Calculated properties

CsCuCl3 (Pm-3m) / r2SCAN+rVV10 / volume per atom 23 Å³ per atom [experimental value: CsCuCl3 (P6122): volume 26.94 Å³/atom (diffraction)]
B2Nb2Ru5Sn (P4/mbm, no. 127) / GGA-PBE / volume per atom 14 Å³ per atom
Ag2BaGeSe4 (I222) / GGA-PBE / volume per atom 28 Å³ per atom [experimental value: volume 26.44 Å³/atom (diffraction)]
Cu3Li5Se4 (P-43m, no. 215) / r2SCANh / volume per atom 17 Å³ per atom
HLiO2Pb (Pc, no. 7) / r2SCAN+rVV10 / volume per atom 14 Å³ per atom
GaRh4 (I4/m, no. 87) / GGA-PBE / volume per atom 14 Å³ per atom
KHPO3F (P21) / r2SCAN+rVV10 / volume per atom 13 Å³ per atom
CuCdO2Br (Cmcm) / r2SCAN+rVV10 / volume per atom 16 Å³ per atom
Ag2Cl4Pd (Cmce, no. 64) / HSE / volume per atom 25 Å³ per atom [experimental value: volume 23.43 Å³/atom (diffraction)]
NaLiAg2I4 (P2/m) / r²SCAN / volume per atom 29 Å³ per atom
HfO4RbSc (P-1, no. 2) / HSE / volume per atom 17 Å³ per atom
AlClO (Pca21, no. 29) / r2SCAN+D4 / volume per atom 19 Å³ per atom [experimental value: AlClO (Pmmn): volume 16.71 Å³/atom (diffraction)]
Li4IrO5 (C2/c) / r²SCAN / volume per atom 9 Å³ per atom
C4CuNa3 (R32, no. 155) / r²SCAN / volume per atom 17 Å³ per atom
CdTe4Tl2 (I-42d, no. 122) / r2SCAN+rVV10 / volume per atom 35 Å³ per atom
C4ScTi3 (Pm-3m, no. 221) / GGA-PBE / volume per atom 11 Å³ per atom
ScPt3B2 (P6/mmm), no spin / r²SCAN / volume per atom 14 Å³ per atom
I8Na6Pd (Fm-3m, no. 225) / r²SCAN / volume per atom 35 Å³ per atom
Cl6Ni2Pd (P21/m, no. 11) / r2SCAN+rVV10 / volume per atom 20 Å³ per atom
Gd4S4SeTe (P2/m, no. 10) / r2SCAN+D3 / volume per atom 26 Å³ per atom
LiO6TaW (P312, no. 149) / r²SCAN / volume per atom 12 Å³ per atom
Gd2Pt17 (R-3m) / GGA-PBE / volume per atom 18 Å³ per atom
HfMn (Pm-3m) / GGA-PBE / volume per atom 16 Å³ per atom
Y3Fe8Al (R3m) / r²SCAN / volume per atom 16 Å³ per atom